Task: estimate the DFT (PBE) result for Ge7 Pb1 (P3m1) (-1% strain applied along the [0001] axis).
Answer: average strain perpendicular to the loading direction 0.193 %

Q: What does DFT (PBE) give for Cr6 Ge6 Sc1 (P6/mmm)?
A: The cell volume per atom is 14 Å3/atom.

Q: What does SevenNet-0 (machine-learned potential) give for defect pyrochlore CsW2O6 (-1% equibiaxial strain in (001))?
A: The E_strain is 1.937 meV/atom and the ⟨σ∥⟩ (tension positive) is -1.947 GPa.

Q: What does optB88-vdW give for C2 Si1 Ti1 (R3m)?
A: The softest optical mode frequency at q = 0 (negative if unstable) is 167.4 1/cm.

Task: estimate the DFT (PBE) result for N3 Nb1 Ta1 Zr1 (Imm2) (+0.5% strain applied along the [100] axis).
Answer: cell volume per atom 11 Å3/atom

Experiment gives TaC (Fm-3m) a Poisson's ratio of 0.24 (298 K) and a Debye temperature of 616 K (calorimetric, per gram-atom basis, average or preferred value, low-temperature heat capacity).
Q: What does PET-OMat-S (machine-learned potential) give for WC-type TaC?
A: The C44 is 77.53 GPa, the Poisson's ratio νH in the Hill approximation is 0.299, the polycrystalline longitudinal sound velocity is 5.663 km s⁻¹, the isotropic aggregate VS is 3.030 km s⁻¹ and the elastic-constant Debye temperature TD is 445.0 K.

Task: estimate the PBE+D3(BJ) result for wurtzite ZnSe (P6_3mc) (+1.5% equibiaxial strain in (0001)).
Answer: E_strain 3.919 meV/atom and ⟨σ∥⟩ (tension positive) 1.836 GPa

Q: What does DFT (PBE) give for Ca1 O6 Pb1 Ti2 (Pmm2) (remark: doubtful: it includes the strain energy of another functional's geometry)?
A: The ΔHf is -2.7 eV/atom.

Task: estimate the r2SCAN meta-GGA result for O4 Sc1 Ta1 (I-4m2) (+3% strain applied along the [100] axis).
Answer: cell volume per atom 13 Å3/atom

Task: estimate the r2SCAN meta-GGA result for La1 O4 Ta1 (P-4m2) (remark: doubtful: it includes the strain energy of another functional's geometry).
Answer: ΔHf -3.1 eV/atom

Experiment gives unstrained FeSe2 (Pnnm) a volume of 16.61 Å³/atom (diffraction).
Q: What does DFT (PBE) give for ferroselite (FeSe2) (-1.2% strain applied along the [010] axis) (remark: doubtful)?
A: The cell volume per atom is 16 Å3/atom.

Task: estimate the DFT (PBE) result for Al2 Mg1 (Fd-3m) (+0.75% equibiaxial strain in (001)).
Answer: cell volume per atom 19 Å3/atom

Q: What does PBE+D3(BJ) give for In3GaTe4 (P3m1) (-1% biaxial strain in the (0001) plane)?
A: The E_strain is 1.469 meV/atom and the ⟨σ∥⟩ (tension positive) is -0.680 GPa.

Q: What does DFT (PBEsol) give for Ga5AlN6 (P31m)?
A: The hole effective mass mh* harmonically averaged over directions is 0.471 m₀.

Q: What does DFT-LDA give for Si1 Ta1 (I-4m2)?
A: The cell volume per atom is 16 Å3/atom.

Task: estimate the PET-OMat-S (machine-learned potential) result for Ni4GeSi3 (R3).
Answer: C44 24.78 GPa

Q: What does DFT (PBEsol) give for Al5InN4As2 (Cm) (+2.4% uniaxial strain along [001])?
A: The a is 12.43 angstrom, the lattice parameter b is 3.455 angstrom, the lattice parameter c is 8.405 angstrom, the ρ is 4.360 g cm⁻³, the mean NN distance is 2.019 angstrom and the minimum first-shell distance around In is 2.120 angstrom.

Experiment gives unstrained CdIn2Se4 (β, I-4) a smallest direct gap of 1.49 eV (absorption edge).
Task: estimate the DFT (PBE) result for defect chalcopyrite CdIn2Se4 (+2.4% equibiaxial strain in (100)).
Answer: theoretical minimum direct band gap 0.865 eV

Task: estimate the DFT (PBE) result for Co3 Ge1 Pt1 Si3 (Pm) (+1.2% equibiaxial strain in (001)).
Answer: cell volume per atom 13 Å3/atom

Task: estimate the PW91 result for Au6 K4 S5 (P31m).
Answer: hole effective mass mh* harmonically averaged over directions 2.086 m₀

Q: What does DFT (PBEsol) give for Cu1 Lu3 S3 Te2 (P-62m)?
A: The ΔHf is -1.0 eV/atom.

In experiments on NbP (I41md), the bulk modulus is 207 GPa (synchrotron XRD in a diamond anvil cell).
Q: What does DFT (PBEsol) give for NbP (I41md)?
A: The bulk modulus B is 204 GPa.

Measurements on Hf3N2 (R-3m) find a = 3.206, c = 23.26 Å (ε, X-ray powder diffraction).
Q: What does r2SCAN meta-GGA give for η-Hf3N2 (R-3m)?
A: The a is 3.209 angstrom, the lattice parameter c is 23.31 angstrom, the ρ is 13.50 g cm⁻³, the mean NN distance is 2.268 angstrom, the minimum first-shell distance around N is 2.248 angstrom and the longest N–neighbour distance in the first coordination sphere is 2.299 angstrom.

Task: estimate the DFT (PBEsol) result for MgZnAsBr (R3m).
Answer: ρ 3.743 g cm⁻³, mean NN distance 2.478 angstrom, a 4.357 angstrom, lattice parameter c 19.79 angstrom and mean distance d_avg of the 3 nearest atoms from the Mg site 2.534 angstrom

Task: estimate the DFT (PBE) result for HgZn4S5 (I-4m2).
Answer: theoretical bandgap energy 1.2 eV

Q: What does LAK give for Hf1 S4 Sn1 (P-4m2) (remark: doubtful: it includes the strain energy of another functional's geometry)?
A: The ΔHf is -0.9 eV/atom.

Q: What does PET-MAD-S 1.6 (machine-learned potential) give for B8N7P (Pm) (+0.8% uniaxial strain along [010])?
A: The E_strain is 0.918 meV/atom and the σ_uniaxial (tensile > 0) is 5.430 GPa.

Q: What does DFT (PBE) give for ordered Sc0.5Al0.5N (P3m1)?
A: The a is 3.344 angstrom, the lattice parameter c is 5.186 angstrom, the ρ is 3.305 g cm⁻³, the mean NN distance is 1.955 angstrom and the minimum nearest-neighbour distance for Al is 1.897 angstrom.

Q: What does MACE-MPA-0 (machine-learned potential) give for Na2 Re1 Se4 (P-62m) (remark: doubtful: it relaxed to a cell whose proportions differ from the given one's by over 8%; without LO-TO splitting)?
A: The highest-frequency Γ mode without LO–TO splitting is 213 1/cm.

Experiment gives GaP (P63mc) a band gap of 2.19 eV (nanostructure, film, 10 K, photoluminescence excitation).
Task: estimate the revPBE result for wurtzite GaP (P63mc) (+3.6% shear strain between [0001] and [11-20]).
Answer: theoretical minimum direct band gap 1.255 eV

Q: What does DFT (PBE) give for Ge4 Hf1 Nb1 (F222)?
A: The a is 5.163 angstrom, the lattice parameter b is 8.832 angstrom, the lattice parameter c is 9.039 angstrom, the ρ is 9.056 g cm⁻³, the mean NN distance is 2.693 angstrom and the minimum first-shell distance around Ge is 2.681 angstrom.

Q: What does PET-OMat-S (machine-learned potential) give for Ti2MoN3 (P-3m1)?
A: The ΔHf is -1.3 eV/atom.